Calculated properties

Formula & Space group & Functional & Result & observed \\
\hline
V6Fe5Co & Immm & r²SCAN & energy of formation -0.05 eV/atom & - \\
Na2ScSbS4 & Imma & r²SCAN & mean electron mass 0.85 m_e & - \\
SrBi2Mo4O16 & C2/c & r²SCAN & distance to the next valence band 0.00 eV & - \\
GeNb4Se8 & P6_3/mmc & r²SCAN & reflectance (450 nm) 41 %; reflectance (550 nm) 37 %; reflectance (633 nm) 37 %; reflectance (650 nm) 37 % & - \\
BiFeO3 & R-3 & r2SCAN+U shifted to the HSE06 gap & refractive index at 589 nm (across c) 2.34; refractive index at 589 nm (along c) 2.19 & BiFeO3 (R3c): refractive index 2.91 (at 1550 nm, 298 K, polycrystalline film, graded-index model, spectroscopic ellipsometry); BiFeO3 (rhombohedral 3m perovskite, R3c): refractive index 2.836 (film, 47 nm, at 800 nm, in the basal plane, spectroscopic ellipsometry) \\
InSnSe3 & P-31m & r2SCAN+rVV10 & distance to the next valence band 0.46 eV & - \\
ordered In0.5Al0.5Sn & P4/mmm & r²SCAN & nearest neighbours (Al–Sn) 3.03 Å; nearest neighbours (In–In) 3.39 Å & - \\
AcRu2B2 & Fddd & r²SCAN & nearest neighbours (Ru–B) 2.13 Å; nearest neighbours (Ac–B) 3.07 Å & - \\
SmIrSb & Pnma & r²SCAN & states at the Fermi level 0.46 per eV per atom & - \\
LiTlUTe3 & Cmcm & r2SCAN+rVV10 & distance to the next valence band of its spin 0.00 eV & - \\
Sc3TiNb3N8 & R-3m & r²SCAN & volume 11.2 Å³/atom & - \\
Cs4PdP2Se8 & P2_1/c & r2SCAN+rVV10 shifted to the HSE06 gap & calculated onset above band gap 0.15 eV; onset of direct absorption at 10 per μm 3.26 eV; direct absorption at 589 nm 0.00 per μm; efficiency of an ideal solar cell 0.5 μm thick by direct absorption 12.1 % & - \\
NaAg2AsO4 & I-42m & r²SCAN & nearest neighbours (As–O) 1.70 Å; nearest neighbours (Na–O) 2.28 Å; nearest neighbours (Ag–O) 2.34 Å & - \\
CaGe3Br8 & R-3m & r2SCAN+rVV10 & mean electron mass 0.49 m_e & - \\
Sc2RhAl & P4/mmm & r²SCAN & mean Bader charge (Sc) 1.47 e; mean Bader charge (Rh) -1.97 e; mean Bader charge (Al) -0.98 e & - \\
Chevrel-phase NdMo6S8 & - & r²SCAN & permittivity at 633 nm (ε1) 19; permittivity at 633 nm (ε2) 12 & - \\